First-principles data

Formula & Symmetry & Method & Heat of formation [eV/atom] & observed \\
\hline
malayaite (CaSnSiO$_5$) & - & HSE06 & -2.6 & - \\
Zr6ZnO & P-1 & r2SCAN & -0.8 & - \\
hexagonal O8 Si1 Sn6 & P6$_3$mc & HSEsol & -1.6 & - \\
tetragonal Au3 Ba1 Si1 & I4mm & r2SCAN & -0.6 & - \\
rhombohedral Al15 Ba2 Mg2 & R$\bar{3}$m & r2SCAN+rVV10 & -0.1 & - \\
monoclinic Hf6 Mo11 O48 Pd1 & Cm & r2SCAN+rVV10 & -2.4 & - \\
Hf3Fe2Si3 & Cmcm & r2SCAN & -0.7 & - \\
rock-salt ScSb & Fm-3m & r2SCAN & -1.1 & formation enthalpy -224 kJ/mol, or -1.161 eV/atom (298 K, direct synthesis calorimetry) \\
monoclinic Cd7 Cu16 Ge1 S8 Se24 Si8 & Cm & r2SCANh & -0.5 & - \\
tetragonal Al4 Nb2 Tm1 & I4/mmm & r2SCAN+rVV10 & -0.5 & - \\
ZrTc2 & P63/mmc & r2SCAN & -0.4 & - \\
tetragonal Bi2 Cl1 O4 Y1 & P4/mmm & r2SCAN & -2.2 & - \\
orthorhombic Hg3 S1 Se2 & Imm2 & r2SCAN+rVV10 & -0.2 & - \\
triclinic Na2 O10 U1 W2 & P$\bar{1}$ & r2SCAN & -2.6 & - \\
hexagonal Al1 C4 Ti8 & P6$_3$/mmc & r2SCAN & -0.7 & - \\
monoclinic Ba2 Cu2 S3 & C2/m & r2SCAN+rVV10 & -1.4 & - \\